PdRb₂F₅ (P4/mmm, #123), under 7.5 GPa pressure / HSE12s / volume 15.9 Å³/atom
Lu₁₀PN (P2/m, #10) / PBEsol / volume 24.6 Å³/atom
Hg₂Cd₃STe₄ (R3m, #160) / Stillinger-Weber (force field) / volume 31.9 Å³/atom
HgMgS₂ (Pmn2₁, #31) / LDA / volume 21.1 Å³/atom
Ti₂SiGe (P2/m, #10) / PET-OMAD-S (machine-learned potential) / volume 14.8 Å³/atom
AlGaHgTe₃Se (P1, #1) / r2SCAN / volume 31.3 Å³/atom
PbGe₄SSe₄ (R3m, #160) / HSE06 / volume 24.0 Å³/atom
Mg₂SrBa₂As₄ (C2/m, #12) / rev-vdW-DF2 / volume 28.9 Å³/atom
PoTe₃Cl₄ (Cm, #8) / r²SCAN+D3(BJ) / volume 29.8 Å³/atom
cubic CsGeBr3 (Pm-3m) / r²SCAN+rVV10 / volume 33.1 Å³/atom
Li₂NaN (I-4m2, #119) / PBEsol / volume 14.0 Å³/atom [observed: Li2NaN (Cmmm): volume = 13.53 Å³/atom (diffraction)]
InGa2BP4 (R3m), +1% biaxial strain in the (0001) plane / GFN1-xTB (tight binding) / volume 20.9 Å³/atom
Ti₃ZrC₄ (Pm-3m, #221) / PBEsol / volume 10.7 Å³/atom
Li2Mg2TlGaO6 (C2) / MACE-MPA-0 (machine-learned potential) / volume 10.3 Å³/atom
SrAuBi (P63/mmc) / optB88-vdW / volume 30.3 Å³/atom [observed: volume = 28.80 Å³/atom (diffraction)]
SnAuCu (I4/mmm, #139), uniaxial [110] strain of +3% / MACE-MPA-0 (machine-learned potential) / volume 19.0 Å³/atom